Simulation summary

Mn₂Pd [P3̄m1]
functional: GGA-PBE
remark: doubtful
average volume per atom: 12.4 Å3/atom

ScInGa₂O₆ [R3], -0.75% isotropic strain within the (0001) plane
functional: GGA-PBE
a-axis lattice constant: 5.214 angstrom
c-axis length: 14.31 angstrom
density: 5.846 g/cm^3
mean distance to the closest neighbouring atom: 1.993 angstrom
minimum first-shell coordination distance d_min of Sc: 2.059 angstrom
longest Sc bond length in the first coordination shell: 2.220 angstrom

HgF [I4/mmm]
functional: SevenNet-0+D3(BJ) (machine-learned potential)
average volume per atom: 19.1 Å3/atom
experiment: volume = 18.25 Å³/atom (diffraction)

orthorhombic tridymite (SiO2) [C2221]
functional: PBE0@PBE
calculated energy band gap: 8.03 eV
experiment: SiO2 (phase not stated): band gap = 9.0 eV (300 K)

ordered Ga₀.₅Al₀.₅As₀.₅Sb₀.₅ [R3m], -2% isotropic strain within the (0001) plane
functional: PET-OMat-S (machine-learned potential)
remark: without LO-TO splitting
highest phonon wavenumber at q = 0 (without LO–TO splitting): 350 cm⁻¹

wurtzite AlN [P63mc]
functional: revPBE
average volume per atom: 10.8 Å3/atom
experiment: volume = 10.43 Å³/atom (diffraction)

Ti₅Al₂C₃ [R3̄m], uniaxially strained by -0.5% along [0001]
functional: PET-MAD-S 1.6 (machine-learned potential)
average volume per atom: 13.2 Å3/atom

W₆RhPt [P4/mmm]
functional: MACE-MPA-0 (machine-learned potential)
frequency of the lowest Γ-point optical mode (negative values denote imaginary frequencies): 58.56 cm⁻¹

Cu2ZnHfS4 [I-4], -1% uniaxial strain along [110]
functional: GGA-PBEsol
calculated minimum direct band gap: 1.536 eV

ScSbTe₃, nanosheet
functional: GGA-PBE
calculated minimum direct band gap: 1.056 eV

TaVO5 [Cm], +1.5% uniaxial strain along [100]
functional: GGA-PBEsol
longest Ta bond length in the first coordination shell: 2.144 angstrom
average lateral strain: -0.549 %

SrBiSbO₆ [P312]
functional: r2SCAN meta-GGA
hole conductivity effective mass (directional harmonic mean): 4.036 m_0

Si₂P₂O [Cmc2₁], +1% isotropic strain within the (001) plane
functional: MACE-MPA-0 (machine-learned potential)
average volume per atom: 19.2 Å3/atom

InGa₂N₂As [P3m1], -2% isotropic strain within the (112̄0) plane
functional: PBE+SOC
calculated energy band gap: 0.00 eV

Ga₄As [P4̄3m], constrained to the Ga₄P lattice
functional: GGA-PBE
electronic DOS in a window of about ±0.2 eV centered on the Fermi energy: 0.360 states/eV per atom

BaAg₅ [P6/mmm]
functional: r2SCAN meta-GGA
density: 8.235 g/cm^3
mean distance to the closest neighbouring atom: 2.929 angstrom
a-axis lattice constant: 5.895 angstrom
c-axis length: 4.533 angstrom
mean distance between the Ag site and its first-shell neighbors: 2.872 angstrom
experiment: a = 5.72, c = 4.645 Å (diffraction)

SiCO₄ [P4/nbm]
functional: MACE-MPA-0 (machine-learned potential)
remark: without LO-TO splitting
highest phonon wavenumber at q = 0 (without LO–TO splitting): 1052 cm⁻¹

Mo₂TiS₃Se₃, nanosheet
functional: GGA-PBEsol
calculated energy band gap: 0.00 eV

CoAg2Cu [P2/m]
functional: MACE-MPA-0 (machine-learned potential)
remark: without LO-TO splitting
highest phonon wavenumber at q = 0 (without LO–TO splitting): 211 cm⁻¹

TiCoIrAl [Pmmm], -1% isotropic strain within the (010) plane
functional: SevenNet-l3i5 (machine-learned potential)
E(ε) − E(0): 2.639 meV atom⁻¹
average in-plane stress (tensile positive): -3.208 GPa

hcp Ru, -0.8% isotropic strain within the (101̄0) plane
functional: GGA-PBE
electronic DOS in a window of about ±0.2 eV centered on the Fermi energy: 0.801 states/eV per atom
average band velocity magnitude at E_F: 6.772 10⁵ m/s
E(ε) − E(0): 3.685 meV atom⁻¹
average in-plane stress (tensile positive): -5.394 GPa

C, sheet
functional: LDA (VWN)
calculated energy band gap: 0.00 eV

CrFePt₂ [Pmmm]
functional: GGA-PBEsol
electronic DOS in a window of about ±0.4 eV centered on the Fermi energy: 0.923 states/eV per atom
max. atomic spin moment m_s: 2.897 μB

HfZr [P-6m2], +1% biaxial strain in the (0001) plane
functional: GGA-PBEsol
average volume per atom: 22.3 Å3/atom

ordered Hf₀.₂₅Zr₀.₇₅S₂ [Amm2]
functional: GGA-PBE
average volume per atom: 20.7 Å3/atom

ordered SnZr₀.₅Ti₀.₅O₃ [Pmm2], uniaxially strained by -3% along [010]
functional: r2SCAN meta-GGA
a-axis lattice constant: 3.959 angstrom
lattice parameter b: 7.612 angstrom
c-axis length: 4.576 angstrom
density: 5.689 g/cm^3
mean distance to the closest neighbouring atom: 1.990 angstrom
minimum first-shell coordination distance d_min of O: 1.723 angstrom

ZnSe [P6₃mc], constrained to the ZnS lattice
functional: DFT-LDA
c33: 208.1 GPa
c44: 19.58 GPa

ordered In₁.₅Al₁.₅NAs₂ [P3m1], pressurized to 1 GPa
functional: optB88-vdW
electronic DOS in a window of about ±0.4 eV centered on the Fermi energy: 0.110 states/eV per atom

monoclinic ZrO2 [P21/c]
functional: r2SCAN meta-GGA
CBM effective mass: 1.47 m_0

Ge4SSe7 [C2], +1% biaxial strain in the (010) plane
functional: PBE+D3(BJ)
calculated energy band gap: 1.79 eV

rock-salt MnO
functional: LAK
remark: not the ground state
average volume per atom: 11.3 Å3/atom
experiment: volume = 10.96 Å³/atom (diffraction)

Cs2NaYCl6 [Fm-3m]
functional: GGA-PBE
isotropic Poisson ratio (VRH): 0.268
longitudinal sound velocity v_l (polycrystalline): 3.194 km/s
aggregate shear-wave velocity V_S: 1.798 km/s
θ_D^el: 187.0 K